Computed values

Nb replacing W (NbW) (site 1 of 2) in W3O8 in P2/c, no. 13 (substituted fraction x = 1/12) was studied in r²SCAN, where its lattice constant a equals 5.009 Å, its lattice constant b equals 5.769 Å, its lattice constant c equals 10.52 Å, its mean distance from the doped site to its 6 nearest neighbours equals 2.016 Å and its change in volume per atom equals 0.183 %.
Sn replacing Ti (Sn(Ti)) in Ti2VO5 in C2/c, no. 15 (substituted fraction x = 1/8) was studied in HISS, where its calculated widest gap near the Fermi level equals 1.029 eV, its calculated gap between filled and empty levels equals 1.029 eV, its net spin moment of the cell equals 12 μB and its largest spin moment on one atom equals 2.240 μB.
The (11-20) surface of HfTaB4 in P6/mmm, no. 191 (9.3-Å-thick slab) was studied in HSE12s+SOC, where its density of states within about 0.2 eV of the Fermi level equals 0.122 states/eV per atom.
YMn3Ga4O12 in Im-3, no. 204 was studied in mTASK (remark: not the ground state), where its largest spin moment on one atom equals 3.968 μB.
Neutral Mn on the Nb site (MnNb) (site 4 of 5) in Nb14WMn in P4/mmm, no. 123 (32-site supercell, all Δμ = 0 relative to the elemental phases) was studied in optB88-vdW (remark: doubtful: it includes the strain energy of another functional's geometry), where its formation energy equals 0.00 eV.
Within r2SCAN+D3(BJ), PuI3 in Cmcm, no. 63 is found to have a calculated band gap of 0.23 eV.
Within HISS, the (110) surface of ordered Zr0.8Ti0.2Zn in P4/mmm, no. 123 (4.6-Å-thick slab) is found to have a work function of 4.15 eV.
Within sX-LDA, the (10-10) surface of Ca3STe2 in P63/mmc, no. 194 (11.0-Å-thick slab) (remark: doubtful: the cells may differ in a second way, such as a distortion that only some of them made, so their differences needn't come from the stated change) is found to have an ionization potential of 4.47 eV.
A neutral missing Ir atom (Va(Ir)) in V7Ir in I4/mmm, no. 139 (32 atoms/cell) was studied in HSE06, where its density of states within about 0.4 eV of the Fermi level equals 0.816 states/eV per atom.
Neutral Li on the Ca site (LiCa) in LiCaAs in P4/nmm, no. 129 (24 atoms/cell) was studied in PBEsol, where its mean outward shift of the defect site's first shell of neighbours equals -0.043 Å and its largest shift of a host atom equals 0.113 Å.
Within OFR2, vanadium replacing Ag in wurtz-stannite Ag2CdSiS4 (substituted fraction x = 1/8) is found to have a net spin moment of the cell of 3.926 μB and a largest spin moment on one atom of 2.747 μB.
Within PBEsol, Ca replacing Ba (CaBa) (next to 8 As and 6 Pd) in Ba2Pd3As3 in Immm, no. 71 (substituted fraction x = 1/8) is found to have a substitution energy of 0.20 eV.
Within r²SCAN, the (10-10) surface of ordered Sr0.5Ca0.5F in R-3m, no. 166 (11.8-Å-thick slab) is found to have a density of states within about 0.2 eV of the Fermi level of 0.301 states/eV per atom.
Within MACE-MPA-0 (machine-learned potential), Ti2MnIn in P4/mmm (remark: doubtful: it relaxed to a cell whose proportions differ from the given one's by over 8%) is found to have a lowest optical phonon at the zone centre (negative if imaginary) of 73.56 cm⁻¹.
Y2PdAg in P4/mmm, no. 123 was studied in PBEsol (remark: without LO-TO splitting), where its highest zone-center phonon equals 174 cm-1.
Within r²SCAN, the (101) surface of Mg4GaSn in P4/mmm, no. 123 (7.6-Å-thick slab) is found to have a work function of 3.84 eV.
A neutral missing Pd atom (VPd) (next to 4 Ga, 2 Mg and 6 Pd) in MgPd5Ga2 in I4/mmm, no. 139 (32-site supercell, all Δμ = 0 relative to the elemental phases) was studied in HSE06 (remark: doubtful: it includes the strain energy of another functional's geometry), where its formation energy equals 1.76 eV.
In replacing Al (InAl) in La3Al2O7 in I4/mmm, no. 139 (substituted fraction x = 1/8) was studied in HSE06, where its substitution energy equals 5.21 eV.
Within PBEsol, a neutral missing S atom (VS) (site 6 of 6) in ordered Cd0.875Hg0.125S0.75Te0.25 in P3m1, no. 156 (48-site supercell, all Δμ = 0 relative to the elemental phases) is found to have a formation energy of 2.29 eV.
The (010) surface of CuNbO3 in P-1, no. 2 (9.0-Å-thick slab) was studied in HSE06, where its calculated smallest direct gap equals 2.449 eV. Experiment gives bulk CuNbO3 (C2/m) a smallest direct gap of 2.09 eV (powder, diffuse reflectance).
Within PBEsol, Ag2SnSTe2 in Cmc21, no. 36 is found to have a formation energy of -0.11 eV/atom.
A neutral missing In atom (VIn) in ordered InTe0.5Se0.5 in R-3m, no. 166 (28-site supercell, all Δμ = 0 relative to the elemental phases) was studied in HSE06 (remark: doubtful: it includes the strain energy of another functional's geometry), where its formation energy equals -0.04 eV.
Within PET-OMat-S (machine-learned potential), Nb2Fe3Al in P63/mmc, no. 194 is found to have an elastic constant C44 of 65.89 GPa, a highest zone-centre vibration of the computed cell of 421.7 cm⁻¹, a Poisson's ratio (Hill average) of 0.290, a longitudinal speed of sound in a polycrystal of 6.247 km/s, a transverse speed of sound in a polycrystal of 3.399 km/s and an elastic Debye temperature of 471.6 K.
Neutral Ni on the Sc site (NiSc) in Sc2NiAl8 in P4/mmm, no. 123 (44 atoms/cell) was studied in HSE06, where its density of states within about 0.4 eV of the Fermi level equals 0.263 states/eV per atom.